GdRh3 (P63/mmc, hexagonal) by r²SCAN => formation energy from the elements -0.56 eV atom⁻¹
TaOCl2 (tantalum oxydichloride) (C2/m, monoclinic) by GGA-PBE => computed minimum direct energy gap 0.92 eV
Zr4N5 (I4/m) by r²SCAN => calculated density 6.14 g cm⁻³, formation energy ΔEcp relative to the most competing phases 47 meV/atom, cohesive energy 6.98 eV atom⁻¹, density of states at the Fermi level 0.19 per eV per atom
MnO2 (Fd-3m) by PBE+U => calculated density 4.14 g cm⁻³ [measured: MnO2 (pyrolusite, P42/mnm): density 5.234 g/cm³ (X-ray)]
KFe3SiO7 (P3, trigonal) by r2SCAN+U => net magnetic moment μ 0.42 μB per atom
HfTi2NbGe (I4/mmm, tetragonal) by r²SCAN => maximum on-site magnetic moment 0.68 Bohr magnetons, magnetization 0.22 T, magnitude of the spin polarization at the Fermi level 5 %, energy gain of the FM state over the most stable alternative spin configuration -1 meV per magnetic atom
Fe2O3 (diiron trioxide) (C2/m, monoclinic) by PBE+U => mean atomic volume 11.4 Å3/atom [measured: Fe2O3 (R-3c): volume 10.06 Å³/atom (diffraction)]
Ag2TiSe3 (Cmc21) by r2SCAN+rVV10 => G-modulus 12 GPa, Young's modulus (Y) 31 GPa
Si5As3H (C2/m, monoclinic), gap: G0W0, wavelength: 589, thickness: 500 by r2SCAN+rVV10 => computed Kane parameter Ep for the transition across the lowest direct bandgap 0.21 eV
LuTlPo2 (P63/mmc) by r2SCAN+rVV10 => computed energy gap 0.46 eV
LBO (LiB3O5) (Pna21) by r²SCAN => r2SCAN electronic dielectric constant 2.56
ZrTe3 (P21/m) by r2SCAN+rVV10 => mean atomic volume 29.5 Å3/atom [measured: volume 28.95 Å³/atom (293 K, diffraction)]
AgBS2 (I-42d) by r²SCAN => net magnetic moment μ 0.00 μB per atom
Sc2HfAu4Al2 (Amm2, orthorhombic), non-spin-polarized by r²SCAN => computed energy gap 0.00 eV
MnFeO2 (C2/m), gap: HSE06, wavelength: 589, thickness: 500 by r2SCAN+U => computed Kane parameter Ep for the transition across the lowest direct bandgap 0.00 eV
Pu3Ru2In (P4/mmm, tetragonal) by GGA-PBE => mean atomic volume 21.7 Å3/atom
NHCl4 (Cm, monoclinic) by r2SCAN+D4 => mean atomic volume 21.4 Å3/atom
MnF3 (C2/m) by r2SCAN+U => mean atomic volume 13.4 Å3/atom [measured: MnF3 (C2/c): volume 12.55 Å³/atom (diffraction)]
CdGeSeBr2 (Cmcm, orthorhombic) by r2SCAN+rVV10 => mean atomic volume 27.4 Å3/atom
MgTiSn (P4/nmm, tetragonal), non-spin-polarized by r²SCAN => calculated density 4.89 g cm⁻³, cohesive energy 3.47 eV atom⁻¹, density of states at the Fermi level 0.81 per eV per atom
VO(PO4) (P-1) by HSE => computed energy gap 3.56 eV
4H-SrMnO3 (P63/mmc), double counting: following, kelvin: 600 by PBEsol+DMFT at 600 K => magnetic-ion character at the poorer band edge in DMFT, set to 0 if gapless or if a wide band determines the gap 63 %
CrO3 (chromic anhydride) (P4/nmm, tetragonal) by r2SCAN+rVV10 => calculated density 3.19 g cm⁻³, formation energy ΔEcp relative to the most competing phases 208 meV/atom, cohesive energy 4.57 eV atom⁻¹, density of states at the Fermi level 0.19 per eV per atom [measured: CrO3 (Ama2): density 2.74 g/cm³, cohesive energy 1733.6 kJ/mol (standard enthalpy of atomisation at 298 K)]
MgZn2Be2Se5 (P1, triclinic) by r2SCANh => mean atomic volume 20.9 Å3/atom
Pa2Au2In (P4/mbm, tetragonal), non-spin-polarized by r²SCAN => calculated density 13.72 g cm⁻³, cohesive energy 4.75 eV atom⁻¹, density of states at the Fermi level 1.535 per eV per atom
TlGa4P5 (I-4, tetragonal) by r2SCAN+rVV10 => net magnetic moment μ 0.00 μB per atom
Sr2Co2O5 (Pbam, orthorhombic) by PBE+U (remark: the magnetic order is undecided) => net magnetic moment μ 0.00 μB per atom
ScWB4 (Pmmm, orthorhombic) by r²SCAN => bulk modulus K 266 GPa
Li3ScF6 (C2, monoclinic) by r²SCAN => formation energy from the elements -3.55 eV atom⁻¹
Sc2ZnGa (Amm2, orthorhombic) by r²SCAN => calculated density 4.84 g cm⁻³, formation energy ΔEcp relative to the most competing phases 41 meV/atom, cohesive energy 3.61 eV atom⁻¹, density of states at the Fermi level 0.66 per eV per atom
W3CP (Cmcm, orthorhombic) by r²SCAN => formation energy from the elements 0.03 eV atom⁻¹
ScMoO4(IO3) (P-1, triclinic) by HSE => computed energy gap 4.93 eV